At the DFT-PBEsol level, the (100) RhCo5Ni2 surface (Pmmn) (8.1 Å film) shows an average nearest-neighbor distance of 2.424 Å, a film thickness (nucleus to nucleus) of 6.113 Å and a shortest nearest-neighbor distance of 2.399 Å.
At the WC level, a (110) film of Mg8La (about 14 Å thick ({100} on the underlying cubic axes), with Cd for the outermost Mg) shows a work function of 3.5 eV.
At the DFT-HSE06 level, the (110) ZnAl3 surface (P4/mmm) (4.0 Å film) (remark: doubtful: it includes the strain energy of another functional's geometry) shows a specific surface energy of 1.0 J/m2.
According to MS0, Cu2PS4 (I-42m) has a near-Fermi-level density of states (DOS, window half-width ≈ 0.4 eV) of 0.702 states/eV per atom.
According to DFT-r2SCAN, a neutral platinum vacancy in PtPd3Al3Ge (R3) (32-atom cell, from the pure elements) has a defect formation enthalpy ΔH_f of 2.3 eV.
According to DFT (LDA), a 2D sheet of ZrSe2I2 (C2/m) (3 layers) has an electron affinity χ of 4.7 eV.
According to HLE16, a 2D sheet of ZrSeHI (R3m) (2 layers) (remark: doubtful) has an E_vac − E_VBM of 4.6 eV.
According to DFT-r2SCAN, the (11-20) TaNb2C2 surface (R-3m) (9.4 Å film) has a specific surface energy of 3.3 J/m2.
At the DFT-r2SCAN level, neutral nickel on the titanium site in Ti2Ni3Cu3 (R32) (32-atom cell) shows a mean outward NN displacement Δr around the defect of -0.055 Å and a max. displacement of host atoms of 0.215 Å.
At the AM05 level, Au5Ag (P4/mmm) shows a near-Fermi-level density of states (DOS, window half-width ≈ 0.4 eV) of 0.301 states/eV per atom.
At the HSE12s level, a slab model of the (001) surface of Ni3GeSi2 (about 8 Å thick ({101} on the underlying tetragonal axes)) shows a near-Fermi-level density of states (DOS, window half-width ≈ 0.2 eV) of 0.326 states/eV per atom.
According to DFT-HSE06, the (101) CaY5Ru4 surface (P4/mmm) (10.0 Å film) has a calculated band-gap energy of 0.0 eV.
At the DFT-HSE06 level, Ti3Co2Pd2As4 (Pm) shows a near-Fermi-level density of states (DOS, window half-width ≈ 0.4 eV) of 0.280 states/eV per atom.
According to DFT-r2SCAN, silver at the magnesium position in Ba2MgH6 (Fm-3m) (1 in 8) has a M_tot per cell of 1 μB and a highest spin moment of any atom of 0.263 μB.
At the DFT-r2SCAN level, neutral hydrogen at an interstitial site in Ir3PtAl4 (P4/mmm) (32-atom cell, from the pure elements) shows a defect formation enthalpy ΔH_f of 1.4 eV.
According to DFT (LDA), the (010) surface of CoPt2Ge4 (C2/m) (8.3 Å film) has a near-Fermi-level density of states (DOS, window half-width ≈ 0.2 eV) of 0.524 states/eV per atom.
According to DFT-r2SCAN, the (10-10) WCo4Al surface (P-3m1) (4.0 Å film) has a net magnetic moment μ of 1.2 μB per atom.
According to DFT-r2SCAN, Lu substituting for La in CeLaO2 (R-3m) (1 in 7) has a near-Fermi-level density of states (DOS, window half-width ≈ 0.4 eV) of 1.087 states/eV per atom.
According to DFT-r2SCAN, strontium hexafluorotitanate (Fm-3m) (remark: doubtful) has a directional harmonic mean hole mass ⟨1/m_h*⟩⁻¹ of 6.469 m0.
At the MACE-MPA-0 (machine-learned potential) level, Pd3PtSi4 (Pm) shows a Hill-averaged shear modulus G_H of 62.23 GPa, a modulus of elasticity (Hill average) of 164.5 GPa, a maximum zone-centre vibrational frequency of the computational cell of 336.4 1/cm, a mixing energy relative to PtSi and PdSi in the Pnma structure of -3.510 meV per atom, a Voigt-Reuss-Hill Poisson ratio ν_VRH of 0.322 and a speed of sound (longitudinal, polycrystalline) of 5.198 km/s.
At the DFT-HSE06 level, KLiCu2Br4 (I222) shows an average volume per atom of 29 Å³ per atom.
According to DFT-HSE06, BaZrNb2O8 (P-3m1) has a calculated band-gap energy of 5.6 eV.
At the DFT-PBEsol level, silver at the titanium position (site 2 of 2) in La4Ti3O12 (R-3) (1 in 6) (remark: doubtful) shows a calculated largest spacing between adjacent energy levels near the Fermi level of 1.507 eV. Experiment gives undoped La4Ti3O12 (R-3) a band gap of 3.95 eV (powder, diffuse reflectance onset).
According to AM05, the (010) HfTiGe4 surface (Amm2) (5.6 Å film) (remark: doubtful: the cells may differ in a second way, such as a distortion that only some of them made, so their differences needn't come from the stated change) has a work function of 4.2 eV.